TiMo₂ (space group I4/mmm) by GGA-PBEsol => density of states within about 0.2 eV of the Fermi level 0.767 states/eV per atom, mean Fermi velocity 4.996 10⁵ m/s, Drude plasma energy (mean over directions) 6.367 eV, Drude plasma energy (in the basal plane) 7.090 eV, Drude plasma energy (along c) 4.588 eV, resistivity times mean free path, ρλ (mean over directions) 7.424 10⁻¹⁶ Ω m²
Zn₃SSe₂ (space group Imm2) by GGA-PBE => lattice constant a 3.988 Å, lattice constant b 11.97 Å, lattice constant c 5.634 Å, density 4.769 g/cm³, mean distance to the nearest neighbour 2.402 Å
ScAl3O6 (space group R3) by TPSS => mean electron mass 2.48 m_e
Ge3Si7 (space group R3m) by Tersoff (force field) => elastic constant C44 47.81 GPa
Sb₄SeTe₅ (space group P1) by r2SCAN+D3(BJ) => lattice constant a 4.238 Å, lattice constant b 7.338 Å, lattice constant c 10.51 Å, density 6.289 g/cm³, mean distance to the nearest neighbour 2.954 Å, shortest distance from Se to its first shell of neighbours 2.760 Å
PtSTe (space group P6̄m2) by PBE+D3(BJ) => density of states within about 0.2 eV of the Fermi level 0.562 states/eV per atom
Au4Cu5Sn3 (space group P3m1) by PET-OMat-S (machine-learned potential) => volume 17.2 Å³/atom
Li2TaNbO6 (space group R-3) by r2SCAN+rVV10 => calculated smallest direct gap 3.461 eV
Sr2MnO4 (space group I4/mmm) by SCAN => largest spin moment on one atom 2.648 μB; vs experiment: ordered moment 2.42 μB (K2NiF4 type, for Mn, along c, neutron diffraction)
Mn₂ZnTe₃ (space group P3̄m1), -1.5% [0001] uniaxial strain, lateral dimensions fixed by r²SCAN => net moment 1.51 μB/atom
CoIr₃Ni₂Si₃ (space group P3m1) by TPSS => density of states within about 0.2 eV of the Fermi level 0.656 states/eV per atom, spin polarisation near the Fermi level -18.17 %, largest spin moment on one atom 0.989 μB
HfWTaC₃ (space group P3m1) by PET-OMAD-S (machine-learned potential) => lowest optical phonon at the zone centre (negative if imaginary) 98.96 cm⁻¹
Ni₃B (space group Pnma), 6 GPa by r²SCAN => density of states within about 0.4 eV of the Fermi level 0.809 states/eV per atom
Mg2Cd4S3Se3 (space group P3m1) by PET-MAD-S 1.6 (machine-learned potential) (remark: without LO-TO splitting) => top optical phonon 371 cm-1
bracewellite (HCrO₂) by r2SCAN+rVV10 (remark: doubtful: it includes the strain energy of another functional's geometry) => energy of formation -1.98 eV/atom; vs experiment: Cr2O3(H2O) (phase not stated): formation enthalpy -358 kcal/mol (298 K)
MgCdTe₂ (space group R3m), biaxial ε∥ = +0.75%, (0001) plane by GGA-PBEsol => volume 34.1 Å³/atom
β-SnTe, biaxial ε∥ = +3%, (001) plane by SevenNet-0 (machine-learned potential) => volume 34.8 Å³/atom; vs experiment: unstrained SnTe (Fm-3m): volume 31.55 Å³/atom (diffraction)
BaCaSb₄O₁₂ (space group P3̄1m), biaxial ε∥ = -1.6%, (0001) plane by GGA-PBEsol => lattice constant a 5.220 Å, lattice constant c 10.99 Å, density 5.486 g/cm³, mean distance to the nearest neighbour 2.054 Å, shortest distance from Sb to its first shell of neighbours 1.990 Å, longest distance from Sb to its first shell of neighbours 2.002 Å
PtPdNi₂Si₄ (space group Pm), biaxial ε∥ = -0.8%, (001) plane by PET-OMat-S (machine-learned potential) => volume 13.6 Å³/atom
WS2 (space group P63/mmc) by DFT-LDA => volume 17.2 Å³/atom; vs experiment: volume 17.68 Å³/atom (diffraction)
rutile (TiO₂) by PBE+U (remark: doubtful: it includes the strain energy of another functional's geometry) => energy relative to the Pnma structure -21.78 meV/atom
Ti₄S₂Se₃Te₃ (space group P3m1) by GGA-PBE => density of states within about 0.4 eV of the Fermi level 0.632 states/eV per atom
Hg₂SSe (space group Amm2) by r2SCAN+rVV10 => density of states within about 0.2 eV of the Fermi level 0.325 states/eV per atom, mean Fermi velocity 6.062 10⁵ m/s
Cs₂SrZnBr₆ (space group I4/m) by PBE+D3 => calculated band gap 2.69 eV
IrCoSi2 (space group P21), +1.2% uniaxial strain along [001] by PET-OMAD-S (machine-learned potential) => volume 12.0 Å³/atom
In₂ScAlN₄ (space group I4̄2m), lattice fixed to that of In₂GaAlN₄ by GGA-PBE (remark: doubtful) => hole mass (harmonic mean over directions) 2.620 m_e
InGaAlSb₃ (space group P1), ordered, space group Imm2 by B3LYP (remark: doubtful: it includes the strain energy of another functional's geometry) => energy relative to the Cm order -0.119 meV/atom
GeS, freestanding sheet by r²SCAN => hole mass (harmonic mean over directions) 0.636 m_e
W₃MoS₈ (space group P6̄m2), biaxial ε∥ = +0.75%, (0001) plane by CHGNet 0.3.0+D3(BJ) (machine-learned potential) => volume 17.8 Å³/atom
LaCu₂ (space group P6/mmm) by GGA-PBEsol => resistivity times mean free path, ρλ (in the basal plane) 9.547 10⁻¹⁶ Ω m², resistivity times mean free path, ρλ (along c) 15.80 10⁻¹⁶ Ω m²
LiInO₂ (space group P4/mmm), initial symmetry P4/mmm by HSEsol (remark: doubtful: the gap is so narrow that the bands may be crossed or inverted) => calculated smallest direct gap 0.492 eV
Zr2Si (space group I4/mcm) by GGA-PBEsol => volume 18.9 Å³/atom; vs experiment: volume 19.29 Å³/atom (diffraction)